DFT results

AlVO4 (space group F-43m), at 1.5 GPa; PBEsol (remark: without LO-TO splitting); top optical phonon 1059 cm-1
Hf₂PdSi₂ (space group #71), pressure: 1.5 GPa; r2SCAN (remark: without LO-TO splitting); top optical phonon 468 cm-1
TiTeSe₂S₂ (space group #2), lattice parameters set to HfTeSe₂S₂ values; rVV10 (remark: without LO-TO splitting); top optical phonon 272 cm-1
BaLaNO (space group R3m), +0.5% biaxial strain in the (10-10) plane; r2SCAN (remark: without LO-TO splitting); top optical phonon 451 cm-1
In₄P₃Sb (space group #38), +0.75% biaxial strain parallel to (100); PET-MAD-S 1.6 (machine-learned potential) (remark: without LO-TO splitting); top optical phonon 303 cm-1
Li₅Cl₄F (space group #166); PBEsol (remark: without LO-TO splitting); top optical phonon 446 cm-1
Pd₂Tl₃ (space group #164), -2.4% biaxial strain parallel to (101̄0); HSE06 (remark: without LO-TO splitting); top optical phonon 170 cm-1
K₂PbSb₂ (space group #72); PBEsol (remark: without LO-TO splitting); top optical phonon 152 cm-1
Na₂LiAg₃C₆ (space group #155), +2.25% uniaxial deformation along [112̄0]; r2SCAN (remark: without LO-TO splitting); top optical phonon 2010 cm-1
Cu₅Si (space group #189), -1% uniaxial deformation along [112̄0]; HSE06 (remark: without LO-TO splitting); top optical phonon 277 cm-1
ScAlTa₂O₈ (space group #44); PBEsol (remark: without LO-TO splitting); top optical phonon 853 cm-1
MgHg₃O₄ (space group #47); PBEsol (remark: without LO-TO splitting); top optical phonon 453 cm-1
BeCu₂SnTe₄ (space group #121); PBEsol (remark: without LO-TO splitting); top optical phonon 476 cm-1
Na₂MoO₂S₂ (space group #15); r2SCAN (remark: without LO-TO splitting); top optical phonon 901 cm-1
Ag₂CdSnS₄ (space group #6), +3% uniaxial deformation along [100]; r2SCAN (remark: without LO-TO splitting); top optical phonon 350 cm-1
HfSi3O8 (space group C2/m); PBEsol (remark: without LO-TO splitting); top optical phonon 881 cm-1
Ba2Au2Sn (space group Immm), +3% biaxial strain in the (100) plane, other dimensions held; HSE06 (remark: without LO-TO splitting); top optical phonon 90 cm-1
Ti₂Al (space group #194); PBEsol (remark: without LO-TO splitting); top optical phonon 359 cm-1
TiGe₂ (space group #139), lattice parameters set to WGe₂ values; r2SCAN (remark: without LO-TO splitting); top optical phonon 245 cm-1
hafnon (HfSiO₄); vdW-DF-cx (remark: without LO-TO splitting); top optical phonon 1013 cm-1; vs experimental value: highest zone-centre phonon 1018 cm⁻¹ (Raman spectroscopy)
NiAl₄Si (space group #123); PBEsol (remark: doubtful; without LO-TO splitting); top optical phonon 348 cm-1
Mg₂AuIn (space group #65); PBEsol (remark: without LO-TO splitting); top optical phonon 292 cm-1
Sc3SiTe2 (space group Immm); r2SCAN (remark: without LO-TO splitting); top optical phonon 335 cm-1
LaCuO₃ (space group #167); PBEsol (remark: without LO-TO splitting); top optical phonon 591 cm-1
VIr₂Rh (space group #123), -2% biaxial strain parallel to (110); HSE06 (remark: without LO-TO splitting); top optical phonon 260 cm-1
Ru6ZnGaSn4 (space group P6/mmm); r2SCAN (remark: doubtful; without LO-TO splitting); top optical phonon 280 cm-1
CaVZnF₆ (space group #149), lattice parameters set to SrVZnF₆ values; HSE06 (remark: without LO-TO splitting); top optical phonon 395 cm-1
CaCoPtO₆ (space group #149); PET-OMat-S (machine-learned potential) (remark: without LO-TO splitting); top optical phonon 625 cm-1
ZnMoF₆ (space group #148); PBEsol (remark: without LO-TO splitting); top optical phonon 634 cm-1
TiAu4Al (space group Cmmm); r2SCAN (remark: without LO-TO splitting); top optical phonon 231 cm-1
V₃Cr (space group #123), lattice parameters set to Ta₃Cr values; PBEsol (remark: without LO-TO splitting); top optical phonon 177 cm-1
wolframite-type MgMoO₄, pressure: 6 GPa; r2SCAN (remark: without LO-TO splitting); top optical phonon 927 cm-1